Simulation summary

[HSE06] AsCuGaPd4 [#123]: V/N = 15.1 A^3/atom
[PBEsol] MgCdO2 [R3m]: electron effective mass = 0.18 m₀
[BLYP] AgMg6Zn [#139]: V/N = 21.4 A^3/atom
[LDA] InGa3NAs3 [Pm], +3% biaxial strain in the (010) plane: V/N = 20.9 A^3/atom
[rev-vdW-DF2] Nb2TiSnS8 [P-1], +3% uniaxial strain along [001], other dimensions held: density of states N(E) averaged over approximately EF ± 0.4 eV = 0.424 states/eV per atom
[EAM (force field)] Co4NiPt [#191], at 12 GPa: lowest Γ-point phonon frequency excluding acoustic modes (imaginary reported as negative) = -103.5 cm-1
[PBE0] AlN [#216], at 4 GPa: calculated direct band gap = 6.714 eV; vs lab value: AlN (F-43m): smallest direct gap = 5.93 eV (film, spectroscopic ellipsometry)
[r2SCAN] In2Al2PN3 [P3m1]: mass density = 4.825 g/cc, mean nearest-neighbor separation = 2.078 Å, lattice parameter along the a axis = 3.500 Å, length of lattice vector c = 11.57 Å, mean bond length between the N site and its 4 nearest neighbours = 2.114 Å
[MACE-MPA-0 (machine-learned potential)] ordered Ta0.5Nb1.5Mn [#42]: bulk modulus = 191 GPa
[HSEsol] InLiSc2 [#63]: calculated bandgap = 0.00 eV
[HSEsol] AcCsF4 [#123], +1% uniaxial strain along [001]: calculated direct band gap = 8.152 eV
[HSE06] Ta2O5 [Cmmm], at 6 GPa: calculated direct band gap = 4.357 eV; vs lab value: Ta2O5 (Amm2) at ambient pressure: band gap = 4.0 eV (powder, diffuse reflectance)
[HSE06+D3] AlClS [#2]: V/N = 25.3 A^3/atom
[LDA] ordered Mg0.5Zn0.5Ga2O4 [#216] (remark: doubtful: it includes the strain energy of another functional's geometry): mixing enthalpy with respect to Fd-3m ZnGa2O4 and Fd-3m MgGa2O4 = -2.717 meV atom⁻¹
[rVV10] Pt2S3Se3Ta [#156], -0.8% uniaxial strain along [1-100] (remark: without LO-TO splitting): highest optical phonon frequency at Γ = 313 cm-1
[Stillinger-Weber (force field)] Cd8S6TeSe [Pm]: lowest Γ-point phonon frequency excluding acoustic modes (imaginary reported as negative) = 78.59 cm-1
[PBEsol] AlLa3Mg2Y3Zn3 [#44] (remark: without LO-TO splitting): highest optical phonon frequency at Γ = 232 cm-1
[SevenNet-0 (machine-learned potential)] hexagonal WC [P-6m2], +0.8% uniaxial strain along [0001]: E_strained − E_unstrained = 1.311 meV atom⁻¹, axial stress under uniaxial loading (tensile positive) = 5.005 GPa
[SCAN] ordered Sn0.5Ge0.5 [#186], +1% uniaxial strain along [0001]: density of states N(E) averaged over approximately EF ± 0.2 eV = 0.030 states/eV per atom, E_strained − E_unstrained = 0.988 meV atom⁻¹, axial stress under uniaxial loading (tensile positive) = 1.133 GPa
[r2SCAN] BInNP [#160]: formation enthalpy = -0.28 eV/atom
[SevenNet-l3i5 (machine-learned potential)] C40 Si2V: E − E(P6422) = -3.16 meV atom⁻¹
[PBEsol] C2N2NbTi3 [#65]: V/N = 9.9 A^3/atom
[PBEsol] ordered Al0.25In0.75P0.75Sb0.25 [#6], +2.4% uniaxial strain along [100]: lowest Γ-point phonon frequency excluding acoustic modes (imaginary reported as negative) = 42.99 cm-1
[PET-OMAD-S (machine-learned potential)] Al2RhTi [#123]: V/N = 14.6 A^3/atom
[PET-OMAD-S (machine-learned potential)] ordered Ba0.5Sr0.5Sc2S2Se2 [#21]: V/N = 27.7 A^3/atom
[GW (G0W0 from r2SCAN)] CaGe3S4 [#6], -2.4% biaxial strain in the (010) plane: calculated bandgap = 0.90 eV
[HSE06] BiFNa2Sr [#123]: V/N = 24.4 A^3/atom
[r2SCAN-L] ordered Cd2PdGa0.5Al0.5 [#187] (remark: doubtful: it includes the strain energy of another functional's geometry): formation enthalpy = -0.30 eV/atom
[r2SCAN] AlLu2O6Sn3 [#12]: Debye temperature from elastic wave velocities = 364.7 K
[MACE-MPA-0 (machine-learned potential)] TlV2 [#139]: shear modulus (VRH average) = 49.73 GPa, E_Hill = 131.4 GPa, second-order elastic constant C11 = 157.7 GPa, second-order elastic constant C12 = 85.52 GPa, second-order elastic constant C13 = 103.8 GPa, second-order elastic constant C33 = 229.7 GPa
[PBEsol] Au2BiCs4P [#38]: formation enthalpy = -0.44 eV/atom
[LDA] Ba2CuLiSb2 [#187] (remark: doubtful: the gap is so narrow that the bands may be inverted): directional harmonic mean hole mass ⟨1/mh*⟩⁻¹ = 0.095 m₀